Calculated properties

r2SCAN meta-GGA gives NiAl31O48 (space group P1) a compression modulus of 255 GPa.

the study of adsorption in HSE06+D4 (starting from r²SCAN's structures) predicts that the (110) surface of PrMg2Au4 (space group I4/mmm) has a HSE06-D4 adsorption energy of OH of -1.19 eV, an oxygen adsorption energy E$_{ads}$ at the HSE06-D4 level of -0.08 eV and a HSE06+D4 adsorption energy difference ΔE_O* − ΔE_OH* of 1.11 eV.

r2SCAN meta-GGA predicts that a (110)-oriented surface of AuZnAl (space group F$\bar{4}$3m, cubic) has a workfunction of 4.5 eV.

r2SCAN meta-GGA gives Sc$_{3}$Ni$_{2}$ (space group R$\bar{3}$, rhombohedral) an rms electron velocity at the Fermi level of 1.28 10⁵ m/s, a Drude plasma frequency for E ∥ a of 1.61 eV, a plasma energy along the b direction of 1.61 eV and a plasma frequency for light polarized along c of 1.98 eV.

r²SCAN+U+rVV10 gives SrMn2F6 (space group P-31m) a calculated bandgap energy of 3.3 eV.

r2SCAN meta-GGA predicts that NbPt$_{2}$Zn (space group P4/mmm, tetragonal) has a formation energy from the elements of -0.7 eV atom⁻¹.

r2SCAN meta-GGA predicts that a (101)-oriented surface of V$_{12}$Ga$_{3}$Ge (space group Pmmm, orthorhombic) has an E$_{surf}$ of 2.2 J m-2.

r²SCAN+U predicts that a neutral missing O atom in Ba$_{3}$Ru$_{2}$O$_{9}$ (space group R$\bar{3}$m, rhombohedral) has a change in total supercell magnetisation on introducing a vacancy of 0.45 Bohr magnetons.

r2SCAN meta-GGA gives the (20-1) surface of Ag2In2TeSe3 (space group C2) an E$_{surf}$ of 0.3 J m-2.

the study of adsorption in HSE06+D4 (starting from r²SCAN's structures) predicts that a (001)-oriented surface of Mo$_{5}$SiB$_{2}$ T2 phase has a hydrogen adsorption energy E$_{ads}$ at the HSE06-D4 level of -0.89 eV, a nitrogen adsorption energy E$_{ads}$ at the HSE06-D4 level of -2.21 eV and a hydrogen adsorption energy minus nitrogen adsorption energy using HSE06 with the D4 dispersion correction of 1.32 eV.

r2SCAN meta-GGA gives YNi$_{3}$Ge$_{2}$ (space group P6/mmm, hexagonal) an atomic volume of 15 A^3/atom.

r2SCAN meta-GGA predicts that Nb$_{5}$Ga (space group Cmmm, orthorhombic) has a net magnetization of 0.0 μ_B/atom.

In experiments on Ti5Si3 (P63/mcm), the linear thermal expansion coefficient is 15.6 10⁻⁶/K (hexagonal, along c, 298 to 1273 K). a learned potential, quasi-harmonic to first order, on a structure that the potential relaxed and DFT didn't predicts that Ti5Si3 (space group P63/mcm) has a MLIP-predicted c-axis CTE at 300 K of 12.9 10⁻⁶/K.

r2SCAN meta-GGA predicts that the (110) surface of Zr2CuAl (space group Fm-3m) (slab: large) has a r2SCAN-calculated hydrogen adsorption energy ΔE_H of -1.025 eV.

the study of a defect (r²SCAN+rVV10, against HSE06's band edges) gives a Bi substitutional on S in cinnabar (HgS) (space group P3$_{2}$21, trigonal) a ΔE$_{f}$ of the defect at midgap under optimal growth conditions for its formation of 1.71 eV.

r2SCAN meta-GGA predicts that a (11-21)-oriented Ga$_3$Pd$_2$Ce surface (space group P6/mmm) has an E$_{surf}$ of 1.3 J m-2.

HSE06 with spin-orbit coupling where it matters, at 300 K predicts that Tm$_{2}$TeS$_{2}$ (space group Immm, orthorhombic) (remark: without spin-orbit coupling) has a hole density-of-states effective mass (HSE06) of 0.54 mₑ.

r2SCAN meta-GGA gives Ba$_{3}$SrSn$_{2}$O$_{6}$ (space group P$\bar{3}$m1, trigonal) a formation energy from the elements of -2.5 eV atom⁻¹.

r²SCAN+U gives La$_{3}$MoO$_{6}$ (space group R$\bar{3}$, rhombohedral) an O vacancy formation energy E$_{vac}$ at the surface of 5.17 eV.

the study of adsorption in HSE06 (starting from r²SCAN's structures) gives a (110)-oriented surface of Ga$_{2}$GeS (space group I$\bar{4}$2d, tetragonal) a ΔE$_{ads}$(CO) at the HSE06 level of -0.20 eV.

HSE06 hybrid DFT predicts that YAlN$_{2}$ (space group Pmc2$_{1}$, orthorhombic) has an atomic volume of 14 A^3/atom.

r2SCAN meta-GGA gives HfAu$_{2}$Zn (space group Fm$\bar{3}$m, cubic) an atomic volume of 17 A^3/atom.

r2SCAN meta-GGA gives Ta$_{4}$CN (space group P$\bar{3}$m1, trigonal) a compression modulus of 281 GPa.

r2SCAN meta-GGA gives Dy2FeN3 (space group Immm) (remark: 4f moments left out) a net magnetization of 0.0 μ_B/atom.

r2SCAN meta-GGA predicts that Cs$_{12}$Au$_{6}$Sn (space group Im$\bar{3}$, cubic) has a modulus of rigidity of 2 GPa and an elastic modulus (E) of 5 GPa.

r2SCAN meta-GGA predicts that a (10$\bar{1}$0)-oriented surface of PaPt$_{3}$ (space group P6$_{3}$/mmc, hexagonal) has an E$_{surf}$ of 1.6 J m-2.

optB86b-vdW predicts that Nb$_{2}$Te (space group P4/nmm, tetragonal) has a ρ of 8.09 g/cm3, an energy above the convex hull of competing phases of 8 meV/atom and a density of states at the Fermi level of 0.85 per eV per atom.

r2SCAN meta-GGA gives BaTa$_{4}$O$_{6}$ (space group P4/mmm, tetragonal) a ρ of 11.10 g/cm3, an energy above the convex hull of competing phases of 18 meV/atom, a cohesive energy E$_{c}$ of 7.30 eV atom⁻¹ and a density of states at the Fermi level of 0.17 per eV per atom.

Measurements on ZrO2 (P21/c) find a band gap of 5.5 eV. an optimally tuned hybrid with spin-orbit coupling predicts that m-ZrO$_{2}$ has a calculated bandgap energy of 5.7 eV.

the study of doping limits (r²SCAN, against HSE06's band edges) predicts that tetragonal BaO2 (space group I4/mmm) has a p-type pinning level E$_{pin}$ − E$_{VBM}$ of 0.42 eV.

r²SCAN+rVV10 predicts that a (11$\bar{2}$3)-oriented surface of Sb$_{2}$AsTe (space group R$\bar{3}$m, rhombohedral) has a workfunction of 4.4 eV.

In the lab, NbO2 (I41/a) shows a band gap of 0.88 eV. HSE06 hybrid DFT predicts that distorted-rutile NbO$_{2}$ (space group I4$_{1}$/a, tetragonal) has a calculated direct band gap of 1.64 eV and a bandgap calculated with spin–orbit coupling (SOC) of 1.50 eV.